Q: What does r²SCAN give for InGaPSb (space group Cm)?
A: The theoretical band gap is 0.0 eV.

Task: estimate the r²SCAN result for the O$_{5}$Ta$_{2}$(010) surface (space group Cmmm, orthorhombic) (d$_{slab}$ = 19.7 Å) (remark: doubtful: it includes the strain energy of another functional's geometry).
Answer: surface energy 0.8 J/m²

Task: estimate the LDA result for a neutral vacant N site (next to 6 Sc) in AlN$_{3}$Sc$_{2}$ (space group P$\bar{3}$m1, trigonal) (supercell size: 24 atoms, reference: pure elements) (remark: doubtful: it includes the strain energy of another functional's geometry).
Answer: defect formation energy 4.8 eV

Task: estimate the r²SCAN result for the CoNiPdSi$_{6}$(100) surface (space group Imm2, orthorhombic) (d$_{slab}$ = 7.7 Å).
Answer: theoretical band gap 0.0 eV

Q: What does GGA-PBEsol give for CaGe$_{4}$MgO$_{10}$ (space group P1, triclinic)?
A: The hole mass (harmonic mean over directions) is 3.900 m_e and the energy of mixing from CaGe2O5 and MgGe2O5 in the P-1 structure is 16.13 meV/atom.

Q: What does GGA-PBEsol give for a two-dimensional structure of SSeW (space group R3m, rhombohedral) (2-layer stack) (remark: doubtful)?
A: The ionization potential is 5.7 eV.

Q: What does HSE06@PBE give for zinc-blende AsGa?
A: The theoretical band gap is 1.2 eV.
Measurements on it find a band gap of 1.42 eV (zincblende, 297 K, earlier measurement quoted from literature).

Task: estimate the r²SCAN result for a (010)-cut slab of RuSi$_{3}$W$_{2}$Zr$_{3}$ (~12 Å slab cut parallel to {10-10} of the hexagonal parent structure, with Ti occupying the outermost Si sites).
Answer: density of states within about 0.2 eV of the Fermi level 0.797 states/eV per atom

Task: estimate the PET-OMat-S+D3(BJ) (machine-learned potential) result for GeSi3O8 (space group Immm).
Answer: volume 8 Å³ per atom

Task: estimate the GGA-PBE result for the GaNbSi$_{2}$(001) surface (space group P2$_{1}$, monoclinic) (d$_{slab}$ = 10.0 Å).
Answer: density of states within about 0.2 eV of the Fermi level 0.398 states/eV per atom

Task: estimate the GGA-PBEsol result for AlMg (space group Pmma, orthorhombic).
Answer: volume 19 Å³ per atom

Q: What does HSE06@PBE give for the GaInO$_{3}$(0001) surface (space group R$\bar{3}$, rhombohedral) (d$_{slab}$ = 18.8 Å)?
A: The electron affinity is 4.2 eV.

Q: What does LDA give for a neutral vacant N site (site 8 of 16) in ordered Si$_{2.25}$Ge$_{0.75}$N$_{4}$ (space group P1, triclinic) (periodic cell with 28 atoms)?
A: The net spin moment of the cell is 0.999 μB and the largest spin moment on one atom is 0.147 μB.

Q: What does MS2 give for Ir$_{2}$PdPtSi$_{4}$ (space group Pm, monoclinic)?
A: The density of states within about 0.4 eV of the Fermi level is 0.165 states/eV per atom.

Q: What does PBE+D3(BJ) give for a two-dimensional structure of Cl$_{2}$I$_{2}$MnPb (space group P2/m, monoclinic) (1-layer)?
A: The ionization potential is 6.0 eV.

Q: What does GGA-PBE give for the (010) surface of Ga2AlPAs2 (space group Imm2) (4.0 Å film)?
A: The surface energy is 0.5 J/m².

Task: estimate the GGA-PBEsol result for a neutral Al vacancy (next to 1 Al and 3 S) in a sheet of Al2SeS (36-atom cell, from the pure elements).
Answer: defect formation energy 2.5 eV

Task: estimate the LDA result for NbSe$_{2}$ (space group P6$_{3}$/mmc, hexagonal).
Answer: energy of formation -0.9 eV per atom

Task: estimate the GGA-PBEsol result for vanadium-site Mo in NbO$_{5}$V (space group Pnma, orthorhombic) (sublattice concentration 1/4) (remark: doubtful).
Answer: substitution energy 1.6 eV

Q: What does GGA-PBE give for the (100) surface of Si3C2Ge (space group Imm2) (6.2 Å film)?
A: The ionization potential is 5.3 eV.

Task: estimate the GGA-PBEsol result for the B20 CrSi(001) surface (d$_{slab}$ = 6.8 Å) (remark: doubtful).
Answer: surface energy 2.5 J/m²

Q: What does MS2 give for Si-III?
A: The theoretical band gap is 0.0 eV.
When it is measured, the band gap is 0.03 eV (BC8, direct).

Task: estimate the LDA result for ordered Mg$_{0.5}$Zn$_{0.5}$F$_{2}$ (space group Cmmm, orthorhombic).
Answer: theoretical widest gap near the Fermi level 4.862 eV and theoretical gap between filled and empty levels 4.862 eV

Task: estimate the HSE06@PBE result for Ga4AlP3As2 (space group Cm).
Answer: theoretical widest gap near the Fermi level 1.858 eV and theoretical gap between filled and empty levels 1.858 eV